DFT results

* Sc6TeSe in Amm2, +3% biaxial strain in the (001) plane, other dimensions held: HSE06 calculated band gap 0.0 eV
* trigonal Ba₂CdBr₆ in P-31m, No. 162: mBEEF calculated band gap 3.9 eV
* Ba3Mg3In2Ga in P-62m: HSE03 calculated band gap 0.0 eV
* orthorhombic Zr₃Ni₄Si₃Ge in Imm2, No. 44, (001) biaxial strain, ε = -2%: r2SCAN calculated band gap 0.0 eV
* As2S2Se in Immm: LDA calculated band gap 0.0 eV; vs experiment: As2S2Se (amorphous): optical gap = 1.79 eV (298 K, photon energy where absorption coefficient is about 8 cm-1, optical transmission)
* tetragonal InGa₂ in I4/mmm, No. 139, (001) biaxial strain, ε = +2%: HSE06 calculated band gap 0.0 eV
* rhombohedral CoNiSe₃ in R-3, No. 148: r2SCAN calculated band gap 0.0 eV
* BaAlGeH in P3m1, +1% uniaxial strain along [0001]: LDA calculated band gap 0.7 eV
* orthorhombic MgLi₂SiS₄ in Ama2, No. 40: PBEsol+D3(BJ) calculated band gap 0.0 eV
* tetragonal Ti₃Co₄ in I4/mmm, No. 139: BEEF-vdW calculated band gap 0.0 eV
* HfVPt2Se8 in P2/m, no spin: LDA calculated band gap 0.0 eV
* monoclinic AgH₄C₂N₃S₂ in P2₁/c, No. 14: evGW0@r2SCAN calculated band gap 4.4 eV
* tetragonal MnMo in P4/nmm, No. 129, at the lattice parameters of MnCr: BEEF-vdW calculated band gap 0.0 eV
* monoclinic Pt₃TiTeSe₇ in Cm, No. 8, (001) biaxial strain, ε = +0.8%: LDA calculated band gap 0.0 eV
* tetragonal Hf₄Fe₃Pt in P4/mmm, No. 123: vdW-DF-cx calculated band gap 0.0 eV
* monoclinic C₂H₉N₁₁O₈ in C2/c, No. 15: vdW-DF3-opt2 calculated band gap 2.8 eV
* Hf2PtS6 in R-3: HSE06+D3(BJ) calculated band gap 2.1 eV
* triclinic C₅H₁₂Cl₂N₄OZn in P-1, No. 2: HSE06+D3(BJ) calculated band gap 5.8 eV
* tetragonal Cd₅OTe₄ in I-4m2, No. 119: GW (G0W0 from r2SCAN) calculated band gap 1.3 eV
* rhombohedral Rb₂CaSe₂O₈ in R-3m, No. 166, (0001) biaxial strain, ε = -2.25%: PBEsol+D3(BJ) calculated band gap 4.1 eV
* orthorhombic scandium sesquioxide (Sc₂O₃) in Pbca, No. 61, (100) biaxial strain, ε = +2.4%: HSE06 calculated band gap 5.7 eV; vs experiment: unstrained Sc2O3 (cubic, Ia-3): band gap = 6.0 eV
* tetragonal dialuminum trisulfide (Al₂S₃) in I4₁md, No. 109: TASK calculated band gap 4.6 eV; vs experiment: Al2S3 (P61): band gap = 4.1 eV
* B3 beryllium telluride, (111) biaxial strain, ε = -0.8%: HSE06 calculated band gap 2.6 eV; vs experiment: unstrained BeTe (F-43m): band gap = 2.8 eV (indirect)
* orthorhombic HgZn₄S₃Se₂ in Imm2, No. 44, (100) biaxial strain, ε = +1.2%: PBEsol calculated band gap 0.8 eV
* orthorhombic MnAl₆, shear strain of +2.4% between the [001] and [100] directions: vdW-DF-cx calculated band gap 0.0 eV; vs experiment: unstrained MnAl6 (Cmcm): band gap = 0 eV (metallic, no gap)
* monoclinic NbMn₂Te₆ in C2/m, No. 12, under biaxial strain of +1.6% in the (010) plane, other dimensions fixed: HSE06 calculated band gap 0.0 eV
* PdPtZnTe6 in P312, on the lattice of PdPtNiTe6: HSEsol calculated band gap 0.0 eV
* rhombohedral AsSe₂ in R-3m, No. 166, at the lattice parameters of SbSe₂: HSE06+D3(BJ) calculated band gap 0.0 eV
* monoclinic TiPdAu₆ in C2/m, No. 12: HSE06 calculated band gap 0.0 eV
* rhombohedral Ti₂AlC in R3m, No. 160: HSE06 calculated band gap 0.0 eV; vs experiment: Ti2AlC (MAX phase, P63/mmc): band gap = 0 eV (a metal, no gap)
* monoclinic PdPt₃Si₄ in Cm, No. 8: PBEsol calculated band gap 0.0 eV
* CuAlTe2 in I-42d: HSE06 calculated band gap 2.2 eV; vs experiment: band gap = 2.06 eV